- Co5 Cu1 in P-3m1, (0001) biaxial strain, ε = -1.6%: DFT (PBE) lattice constant a 2.453 angstrom, unit-cell parameter c 12.44 angstrom, density 9.175 g/cm3, average distance from each atom to its closest neighbor 2.453 angstrom, shortest Cu–X distance (X in the first shell) 2.453 angstrom, longest center-to-vertex distance in the Cu coordination polyhedron 2.578 angstrom
- Al3 B1 P4 in P-43m: DFT-LDA bulk elastic modulus 104 GPa
- Cs1 In1 P2 S6 in Imm2: PET-OMat-S+D3(BJ) (machine-learned potential) cell volume per atom 26.6 A^3/atom
- Li1 Na1 O6 Ta2 in Cmmm: DFT (PBEsol) conduction-band effective mass 0.42 m₀
- Cd4 Mg1 S5 in I-4m2: DFT (PBE) (remark: doubtful: it includes the strain energy of another functional's geometry) ΔHf -0.82 eV per atom
- IrPtSi2 in Pmc21: DFT-LDA (remark: doubtful: it includes the strain energy of another functional's geometry) ΔHf -0.75 eV per atom
- platinic oxide, two-dimensional structure: DFT-LDA conduction-band effective mass 1.36 m₀
- S1 Se1 Zr1, two-dimensional structure: DFT (PBE) frequency of the lowest Γ-point optical mode (negative values denote imaginary frequencies) 55.36 cm⁻¹
- Hf2 K1 La1 O6 in P4/mmm: DFT (PBEsol) single-crystal elastic constant C33 380.7 GPa, single-crystal elastic constant C44 76.67 GPa, Poisson's ratio (Hill) 0.270, polycrystalline longitudinal elastic wave velocity vl 6.332 km/s, transverse elastic wave velocity in the polycrystal 3.555 km/s, Debye temperature derived from elastic moduli 493.7 K
- S2 Se2 Sn1 Ti1, two-dimensional structure, biaxial strain ε∥ = +3%: DFT (PBE) workfunction 6.08 eV
- SrEu in Cmmm: PBE+D3(BJ)+U near-Fermi-level density of states (DOS, window half-width ≈ 0.4 eV) 1.078 states/eV per atom, highest spin moment of any atom 6.837 Bohr magnetons
- rock salt hafnium(III) nitride, (001) biaxial strain, ε = -0.5%: r2SCAN meta-GGA calculated VBM–CBM gap 0.00 eV [measured: unstrained HfN (Fm-3m): band gap 0 eV (a metal, no gap)]